Simulation summary

formula & symmetry & system & method & remark & result & experiment \\
\hline
W$_{3}$MoSe$_{4}$Te$_{4}$ & Cm, monoclinic & +2% strain along [100], no Poisson relaxation & r²SCAN+D3(BJ) & - & strain energy E$_{s}$ 1.032 meV atom⁻¹; longitudinal stress in uniaxial tension (+) or compression (−) 0.768 GPa & - \\
MnFe$_{3}$Al$_{2}$ & P-3m1, trigonal & - & SevenNet-l3i5 (machine-learned potential) & - & C$_{44}$ 65.28 GPa; Poisson's ratio (Hill) 0.313; aggregate compressional wave velocity V$_{P}$ 6.446 km s⁻¹; polycrystalline shear wave velocity 3.364 km s⁻¹; Debye temperature from elastic wave velocities 494.4 K & - \\
YLu$_{5}$Ru$_{4}$Ni$_{2}$ & I4/mmm, tetragonal & - & vdW-DF-cx & - & average DOS within approximately ±0.4 eV of the Fermi level 0.567 states/eV per atom & - \\
Co$_{3}$Si & P6$_{3}$/mmc, hexagonal & uniaxially strained by +1.5% along [1-100] & PBEsol & - & average DOS within approximately ±0.2 eV of the Fermi level 1.141 states/eV per atom; strain energy E$_{s}$ 2.667 meV atom⁻¹; longitudinal stress in uniaxial tension (+) or compression (−) 5.471 GPa & - \\
CrCoF$_{6}$ & R-3, rhombohedral & - & r²SCAN+rVV10 & - & cell volume per atom 11.2 Å³ per atom & - \\
V$_{4}$Mo$_{3}$Ru$_{2}$ & P-3m1, trigonal & P = 2 GPa & PBEsol & - & cell volume per atom 13.6 Å³ per atom & - \\
PdCd & Pm-3m, cubic & lattice fixed to that of PdIn & rev-vdW-DF2 & - & theoretical band gap 0.00 eV & - \\
Hg$_{5}$ZnSTe$_{5}$ & P3m1, trigonal & - & HSE06 & - & E$_{f}$ -0.30 eV/atom & - \\
MgTiRh4Zn2 & P4/mmm & P4/mmm order with 33% unlike pairs & N12 & - & average DOS within approximately ±0.4 eV of the Fermi level 0.386 states/eV per atom & - \\
Zn$_{5}$SeTe$_{4}$ & Cm, monoclinic & uniaxially strained by +3% along [001] & PBEsol & - & electron effective mass 0.08 m_e & - \\
MgCd$_{3}$Hf$_{4}$N$_{8}$ & C2, monoclinic & lattice fixed to that of MgZn$_{3}$Hf$_{4}$N$_{8}$ & RS-DDH & - & theoretical band gap 3.17 eV & - \\
SrGa$_{2}$ & P6/mmm, hexagonal & uniaxially strained by +4.5% along [1-100] & r²SCAN & - & average DOS within approximately ±0.2 eV of the Fermi level 0.413 states/eV per atom; avg. Fermi velocity v$_{F}$ 5.654 10⁵ m/s; longitudinal stress in uniaxial tension (+) or compression (−) 4.676 GPa & - \\
Zn3MgO & Pm-3m & - & MACE-MPA-0 (machine-learned potential) & - & E$_{f}$ -0.54 eV/atom & - \\
CaPtN & P4$_{2}$/mmc, tetragonal & lattice fixed to that of BaPtN & PBEsol & - & C$_{33}$ 54.33 GPa; C$_{44}$ 7.65 GPa; Poisson's ratio (Hill) 0.311 & - \\
MgHg$_{4}$Zn$_{2}$Te$_{7}$ & Imm2, orthorhombic & - & r²SCAN & - & E$_{f}$ -0.41 eV/atom & - \\
K$_{2}$PtBr$_{6}$ & P4/mnc, tetragonal & (001) in-plane biaxial strain of +2.25% & PET-OMAD-S (machine-learned potential) & - & cell volume per atom 30.4 Å³ per atom & unstrained K2PtBr6 (Fm-3m): volume 30.80 Å³/atom (diffraction) \\
FeBi$_{6}$O$_{12}$ & R-3, rhombohedral & - & WC & - & average DOS within approximately ±0.4 eV of the Fermi level 0.477 states/eV per atom; spin polarisation in the vicinity of the Fermi level 17.20 %; highest spin moment of any atom 2.283 Bohr magnetons & - \\
α-KrF2 & I4/mmm & at 2 GPa & DD-r²SCANH & - & theoretical E$_{g}$ (direct) 7.959 eV & - \\
Mg2Mn4Se4TeS & Cm & - & PBEsol & - & average of the 4 shortest interatomic distances from the Mn site 2.531 Å & - \\
Ga4PAsSb2 & Amm2 & at 1 GPa & sX-LDA & - & threshold energy for strong absorption (10 per micrometer) 1.835 eV; power reflection coefficient at 589 nm 38.48 %; refractive index at a wavelength of 589 nm 4.118; k (589 nm) 0.762; refractive index at a wavelength of 193 nm 1.144; k (193 nm) 2.561 & - \\
C$_{6}$H$_{3}$Cl$_{2}$NO$_{2}$ & P2$_{1}$/m, monoclinic & P = 4 GPa & rVV10 & without LO-TO splitting & maximum zone-center phonon frequency (no LO-TO splitting) 3184 1/cm & - \\
MnCo$_{3}$Al$_{2}$ & P-3m1, trigonal & uniaxially strained by -1.5% along [0001] & AM05 & - & theoretical band gap 0.00 eV & - \\
ScPt5In2 & I4/mmm & +1.5% biaxial strain in the (001) plane & PBEsol & - & cell volume per atom 16.6 Å³ per atom & - \\
Hg$_{3}$SSe$_{2}$ & P3m1, trigonal & +2% strain along [0001], no Poisson relaxation & CAM-B3LYP & - & theoretical E$_{g}$ (direct) 2.153 eV & - \\